PET-OMAD-S (machine-learned potential) run on S2 Si1 [Pna2_1], +0.75% biaxial strain in the (001) plane finished: cell volume per atom = 21.9 Å3/atom; vs measured: unstrained S2 Si1 (I-42d): volume 21.34 Å³/atom (diffraction)
PBEsol run on CaZn3 [Pm-3m] finished: cell volume per atom = 19.0 Å3/atom
r2SCAN+D3(BJ) run on P1 Si1 [R3m], at 1 GPa finished: cell volume per atom = 19.7 Å3/atom; vs measured: P1 Si1 (Cmc21) at ambient pressure: volume 20.64 Å³/atom (293 K, diffraction)
r2SCAN0 run on Na2SiSeO6 [R3], +1.5% biaxial strain in the (11-20) plane finished: cell volume per atom = 10.5 Å3/atom
vdW-DF2 run on Cl1 Li2 Lu1 O6 [R-3], at 8 GPa finished: cell volume per atom = 10.3 Å3/atom
r2SCAN+D3(BJ) run on N4 S5 [P2_1] finished: cell volume per atom = 19.5 Å3/atom
PET-MAD-S 1.6 (machine-learned potential) run on W2S5O [C2/m] (remark: doubtful: it relaxed to a cell whose proportions differ from the given one's by over 8%) finished: cell volume per atom = 25.5 Å3/atom
LDA run on Br1 I1 Na4 O1 [I4mm] finished: cell volume per atom = 21.6 Å3/atom
HSE06 run on ordered PbSi0.25Ge0.75 [P3m1], -2.25% biaxial strain in the (10-10) plane finished: cell volume per atom = 30.2 Å3/atom
Stillinger-Weber (force field) run on Cd2Zn4S3Se3 [P3m1], +0.5% biaxial strain in the (10-10) plane finished: cell volume per atom = 23.0 Å3/atom
LDA run on ordered In0.25Al0.75Sb [Cm] finished: cell volume per atom = 30.0 Å3/atom
r²SCAN run on S1 Se2 Te2 Zn5 [R3m] finished: cell volume per atom = 20.1 Å3/atom
r2SCAN+SOC run on Al1 Cu1 [Pm] finished: cell volume per atom = 13.2 Å3/atom; vs measured: Al1 Cu1 (C2/m): volume 14.03 Å³/atom (diffraction)
r²SCAN run on Al1 Ga3 N3 P1 [Pm], -1.6% uniaxial strain along [100] finished: cell volume per atom = 13.0 Å3/atom
PBEsol run on Hg1 Pb1 Se1 Te1 [Cm] finished: cell volume per atom = 34.7 Å3/atom
MACE-MPA-0 (machine-learned potential) run on Rh1 Sb1 V1 [F-43m], at 5 GPa finished: cell volume per atom = 18.1 Å3/atom
LDA run on Ag1 Rh1 Sr2 [P4/mmm] finished: cell volume per atom = 24.0 Å3/atom
optPBE-vdW run on Ag1 As2 In3 S2 [P-4m2], at 4.5 GPa finished: cell volume per atom = 25.7 Å3/atom
PBEsol run on ScBiS3 [P21/m] finished: cell volume per atom = 24.9 Å3/atom
PBEsol run on hexagonal MoP, +2.4% uniaxial strain along [1-100] finished: cell volume per atom = 14.3 Å3/atom; vs measured: unstrained MoP (P-6m2): volume 14.35 Å³/atom (diffraction)
r²SCAN run on Pd1 Ti3 [Pm-3n] finished: cell volume per atom = 16.1 Å3/atom
MACE-MPA-0 (machine-learned potential) run on Nb1 Ta5 Te6 [P-62m] (remark: doubtful: it relaxed to a cell whose proportions differ from the given one's by over 8%) finished: cell volume per atom = 20.6 Å3/atom
vdW-DF2 run on F4 Na2 O2 W1 [C2/m] finished: cell volume per atom = 15.8 Å3/atom; vs measured: F4 Na2 O2 W1 (Pbcn): volume 13.99 Å³/atom (diffraction)
MS0 run on Hg1 S3 Se1 Zn3 [Amm2] finished: cell volume per atom = 21.9 Å3/atom